First-principles data

At the mTASK level, cubic Cl₆Rb₂Se in Fm-3m, #225 shows a computed electronic band gap of 3.29 eV.
At the r2SCAN level, tetragonal AuPtZr₂ in P4/mmm, #123 shows a computed electronic band gap of 0.00 eV.
At the PBEsol level, CaZn2Cu4 in I4/mmm shows a computed electronic band gap of 0.00 eV.
According to DSH, Cs3Br2Cl in Cmcm has a computed electronic band gap of 7.70 eV.
According to HSEsol, trigonal ordered GaP₀.₂₅As₀.₂₅Sb₀.₅ in P3m1, #156 (at the lattice parameters of In₄PAsSb₂) has a computed electronic band gap of 0.00 eV.
According to WC, GaAlAsSb in Pmm2 (-1.5% biaxial strain in the (001) plane, other dimensions held) (remark: doubtful: the gap is so narrow that the bands may be crossed or inverted) has a computed electronic band gap of 0.14 eV.
At the mTASK level, Zn2GeO4 in Cmmm shows a computed electronic band gap of 2.72 eV. When Zn2GeO4 (R-3) is measured, the band gap is 4.4 eV (powder, diffuse reflectance).
At the evGW0@r²SCAN level, SnHg2ZnTe4 in P3m1 (remark: doubtful) shows a computed electronic band gap of 0.56 eV.
At the GLLB-SC level, trigonal Al₅BN₆ in P31m, #157 (+2% [0001] uniaxial strain) shows a computed electronic band gap of 6.91 eV.
At the HSE06 level, B1 CdSe shows a computed electronic band gap of 0.35 eV. In the lab, CdSe (P63mc) shows a band gap of 1.8 eV (0 K).
According to r²SCAN+rVV10, rhombohedral CoCr₂O₆Sn in R3, #146 has a computed electronic band gap of 1.72 eV.
At the HSE06 level, orthorhombic ordered Ge₀.₂₅Sn₀.₇₅O₂ in Pmmm, #47 (at the lattice parameters of HfSn₃O₈) shows a computed electronic band gap of 1.90 eV.
At the HSE06 level, Y2FeZnC in P4/mmm (+3.6% uniaxial strain along [110], other dimensions held) shows a computed electronic band gap of 0.00 eV.
According to HSE06, monoclinic Ga₂Si₂Y in C2/m, #12 has a computed electronic band gap of 0.00 eV.
At the HSE06 level, orthorhombic ordered Ba₀.₇₅Ca₀.₂₅Te in Cmmm, #65 shows a computed electronic band gap of 2.26 eV.
At the HSE06 level, trigonal Cu₂Ga₂MgSc in P-3m1, #164 shows a computed electronic band gap of 0.00 eV.
At the HSE03 level, tetragonal AsGeOs₂Y in I4mm, #107 shows a computed electronic band gap of 0.00 eV.
At the MGGAC level, cubic AsRuTa in F-43m, #216 shows a computed electronic band gap of 0.92 eV.
At the PBEsol level, Ga8Sb7As in F-43m shows a computed electronic band gap of 0.00 eV.
According to PBEsol+DMFT, Co4Pt in I4/m has a computed electronic band gap of 0.00 eV.
At the HSE06 level, orthorhombic GaSiTi in Cmcm, #63 (at 12 gigapascals) shows a computed electronic band gap of 0.00 eV.
According to HSE06, orthorhombic ordered Zn₀.₂₅Hg₀.₇₅Se₀.₅Te₀.₅ in Cmm2, #35 (at the lattice parameters of CdHg₃Se₂Te₂) has a computed electronic band gap of 0.24 eV.
At the HSE06 level, Zr2Si in I4/mcm (+1.6% biaxial strain in the (001) plane) shows a computed electronic band gap of 0.00 eV. As measured, unstrained Zr2Si (tetragonal, I4/mcm) has a band gap of 0 eV (metallic, no gap).
At the BEEF-vdW level, HfZrSnTe6 in P3m1 shows a computed electronic band gap of 0.00 eV.